Computed values

With DFT-PBEsol, we obtain for TiZr2N3 (space group P-3m1) a density of 6.858 g/cm³, a mean distance to the nearest neighbour of 2.208 Å, a lattice constant a of 3.149 Å, a lattice constant c of 7.680 Å and a mean distance from the Ti site to its 6 nearest neighbours of 2.161 Å.
With HSE06@PBE, we obtain for orthorhombic SnSiO4 (space group Cmmm, #65) (-4.5% biaxial strain in (100), no Poisson relaxation) a computed smallest direct gap of 5.168 eV.
Calculations on orthorhombic AuAg3 (space group Pmmn, #59) (ε_[010] = +1.2%, uniaxial) with PET-OMat-S (machine-learned potential) yield a volume of 17.9 Å³/atom.
With DFT (LDA), we obtain for WO2Cl (space group P4/mmm) a volume of 16.9 Å³/atom.
With PW91, we obtain for cubic AlN (space group F-43m, #216) a volume of 10.7 Å³/atom. Experimentally, AlN (P63mc) has a volume of 10.43 Å³/atom (diffraction).
Calculations on AgGaOTe (space group R3m) (at 2 GPa) with DFT (LDA) yield a density of states within about 0.2 eV of the Fermi level of 0.311 states/eV per atom.
With PBE+D3(BJ), we obtain for monoclinic WMo3Te8 (space group Pm, #6) ((001) in-plane biaxial strain of +1.5%) a lattice constant a of 6.404 Å, a lattice constant b of 3.520 Å, a lattice constant c of 13.09 Å, a density of 8.422 g/cm³, a mean distance to the nearest neighbour of 2.730 Å and a shortest distance from Mo to its first shell of neighbours of 2.694 Å.
Calculations on ZrGe2N4 (space group R3m) with PET-MAD-S 1.6 (machine-learned potential) yield a lowest optical phonon at the zone centre (negative if imaginary) of 94.41 cm⁻¹.
Calculations on rhombohedral TiSiC2 (space group R3m, #160) (keeping the ZrSiC2 lattice) with LDA (VWN) (remark: doubtful) yield a mean electron mass of 0.80 m_e.
Calculations on tetragonal V2CrFe (space group P4/mmm, #123) with SevenNet-0 (machine-learned potential) yield an energy of formation of -0.21 eV/atom.
With DFT-PBE, we obtain for rhombohedral CoCu5Sn6 (space group R-3, #148) ((0001) in-plane biaxial strain of +3%) a strain normal to the (0001) plane of -2.106 %.
Calculations on rhombohedral Ga3ScO6 (space group R3, #146) with DFT-PBE yield a computed band gap of 3.09 eV.
With PET-MAD-S 1.6 (machine-learned potential), we obtain for hexagonal Li8SnO6 (space group P6_3cm, #185) a volume of 9.9 Å³/atom. Experiment gives Li8SnO6 (R-3) a volume of 8.77 Å³/atom (diffraction).
With DFT-PBE, we obtain for rhombohedral ScGaIn2O6 (space group R3, #146) (strained +1.8% in shear between [11-20] and [0001]) (remark: doubtful) a hole mass (harmonic mean over directions) of 2.056 m_e.
Calculations on trigonal W3ZrS4Se4 (space group P3m1, #156) with DFT (LDA) yield a computed band gap of 0.00 eV.
Calculations on rhombohedral Au2CuSn3 (space group R-3c, #167) (at 3 gigapascals) with DFT (r2SCAN) (remark: doubtful: the average over energy may be far from the value at the Fermi level itself, and can even change the other way) yield a density of states within about 0.4 eV of the Fermi level of 0.321 states/eV per atom.
Calculations on a sheet of Ge2PBr (+2% biaxial strain in its plane) with DFT (LDA) (remark: doubtful) yield a hole mass (harmonic mean over directions) of 0.278 m_e.
With DFT-PBEsol, we obtain for tetragonal MnFeCo6 (space group P4/mmm, #123) ((110) in-plane biaxial strain of +1.6%) (remark: doubtful) a strain normal to the (110) plane of -0.798 %.
With PBE+D3(BJ), we obtain for rhombohedral AlScCl6 (space group R3, #146) a volume of 23.9 Å³/atom.
With PET-OMat-S (machine-learned potential), we obtain for β-PtTi an energy of formation of -0.80 eV/atom.
With DFT-PBE, we obtain for trigonal Ag2LiCl2Br (space group P3m1, #156) (+3% biaxial strain in (0001), no Poisson relaxation) (remark: doubtful) a hole mass (harmonic mean over directions) of 1.497 m_e.
With LDA (VWN), we obtain for V3Re (space group P4/mmm) (on the lattice of Mo3Re) a computed band gap of 0.00 eV. Measurements on unstrained V3Re (A15, Pm-3n) find a band gap of 0 eV (a metal, no gap).
With EAM (force field), we obtain for monoclinic CoCu (space group C2/m, #12) (chemically ordered, R-3m) an energy relative to the Cm order of 2.882 meV/atom.
Calculations on trigonal ZrSi3C4 (space group P3m1, #156) with MACE-MPA-0 (machine-learned potential) yield a volume of 11.9 Å³/atom.
Calculations on Ag2Cu2Al (space group Immm) (+2.4% biaxial strain in the (100) plane) with DFT (r2SCAN) yield a longest distance from Al to its first shell of neighbours of 2.971 Å and a strain normal to the (100) plane of -2.306 %.
Calculations on GeSi3 (space group P2/m) (+1% uniaxial strain along [100]) with DFT-PBE (remark: without LO-TO splitting) yield a top optical phonon of 484 cm-1. Experiment gives Si0.75Ge0.25 (diamond-type random alloy, Fd-3m) a highest zone-centre phonon of 502 cm⁻¹ (film, 300 K, Raman scattering).
Calculations on monoclinic Hf5NbC6 (space group C2/m, #12) with DFT (r2SCAN) yield a volume of 12.2 Å³/atom.
With DFT-PBEsol, we obtain for Ge a volume of 23.2 Å³/atom. Experimentally, it has a volume of 22.63 Å³/atom (298 K, diffraction).
Calculations on In3ScAl2N6 (space group P31m) (-0.8% uniaxial strain along [11-20]) with AM05 yield a volume of 13.6 Å³/atom.
With DFT-PBEsol, we obtain for monoclinic Al4P2AsSb (space group Cm, #8) (remark: doubtful) a mean electron mass of 0.32 m_e.
Calculations on CaHBO3 (space group P21/c) (+1% biaxial strain in the (001) plane) with DFT-PBE yield a mean electron mass of 0.52 m_e.
Calculations on inverse spinel Mg2SnO4 (space group Imma, #74) (strained +1.5% in shear between [010] and [001]) with DFT-PBE yield a mean distance to the nearest neighbour of 2.038 Å, a shortest distance from O to its first shell of neighbours of 2.004 Å and a longest distance from O to its first shell of neighbours of 2.141 Å.